DFT results

AuIn2 (space group Fm-3m) by r²SCAN+D4 -> length of lattice vector a 6.543 angstrom [observed: a = 6.515 Å (fluorite type)]
MnWO4 (space group P2/c) by BEEF-vdW -> V/N 11.9 Å^3/atom [observed: volume = 11.50 Å³/atom (diffraction)]
alpha-GeSe by LDA (remark: of the electrons alone, at long wavelengths) -> index of refraction 4.71, birefringence 0.291 [observed: refractive index = 4.25 (at 589 nm)]
tetragonal CaWO₄ by BLYP -> static dielectric constant 11.6 [observed: static permittivity = 10 (ceramic, microwave frequency, sintered 1150 C)]
K2NiF4-type Sr₂RuO₄ by HSEsol -> μ_spin(Ru) 0.98 Bohr magnetons
Ge1 Li2 Pb1 S4 (space group I4̄2m, tetragonal), based on the r2SCAN crystal structure by an optimally tuned hybrid with spin-orbit coupling -> calculated lowest direct bandgap 2.49 eV
tetragonal CsO₂ by r²SCAN0 -> formation energy from the elements -0.92 eV per atom [observed: formation enthalpy = -286.2 kJ/mol, or -0.9888 eV/atom (single crystal, 298 K)]
Al2 Mg3 O12 Si3 (space group Ia3̄d, cubic) by revPBE (remark: the highest polar mode's) -> TO phonon wavenumber at the Brillouin zone centre 915 cm^-1
C16 Zr₂Ni by vdW-DF2 -> rigidity modulus μ of the isotropic aggregate 15.3 GPa, isotropic Young's modulus 43.8 GPa, isotropic Poisson ratio ν 0.433, elastic stiffness c11 143 GPa, elastic stiffness c12 115 GPa, elastic stiffness c13 84.4 GPa [observed: C11 = 154.77 GPa (single crystal, 293 K), C12 = 134 GPa (CuAl2 (C16) type), C13 = 85.7 GPa (single crystal, 293 K); Zr2Ni (I4/mcm): Young's modulus = 76.82 GPa (polycrystal, film, nanoindentation)]
MnB4 (space group P21/c) by vdW-DF2 -> formation energy from the elements -0.17 eV per atom
Ga4 Ge1 Pb4 S12 (space group P4̄2₁c, tetragonal) by OFR2 -> length of lattice vector a 12.700 angstrom, lattice parameter c 6.095 angstrom [observed: a = 12.673, c = 6.128 Å]
Ba2 Bi1 In1 S5 (space group Cmc2₁, orthorhombic) by r²SCAN0 -> calculated bandgap energy 3.23 eV [observed: band gap = 1.55 eV]